{"compound": "Rb5AgSOTe", "space_group": "P4mm", "method": "mBEEF", "mean atomic volume [Å³/atom]": 41.4}
{"compound": "chalcostibite CuSbS2", "space_group": "Pnma", "system": "-0.8% (001) biaxial strain", "method": "WC", "E_strain [meV/atom]": 0.810, "average in-plane stress (tensile positive) [GPa]": -0.817}
{"compound": "HfW2C3", "space_group": "P-3m1", "method": "vdW-DF2", "remark": "doubtful: it includes the strain energy of another functional's geometry", "E_f [eV atom⁻¹]": -0.17}
{"compound": "CrB-type ScSi", "method": "GAM", "mean atomic volume [Å³/atom]": 16.7}
{"compound": "MnGa2Se4", "space_group": "I-42m", "method": "PBEsol0", "maximum atom-resolved spin moment [μ_B]": 4.489, "measured": "MnGa2Se4 (I-4): ordered moment 4.8 μB (for Mn, neutron powder diffraction at 4.2 and 3 K)"}
{"compound": "SnC", "space_group": "Imm2", "system": "keeping the GeC lattice", "method": "PBEsol", "N(E) within ~0.2 eV of E_F [states/eV per atom]": 0.151}
{"compound": "LaRhPt", "space_group": "Imma", "method": "PBEsol", "electron-phonon resistivity at 300 K [μΩ cm]": 37.3}
{"compound": "SrLaNb2O6", "space_group": "I-42m", "method": "WC", "N(E) within ~0.2 eV of E_F [states/eV per atom]": 0.366}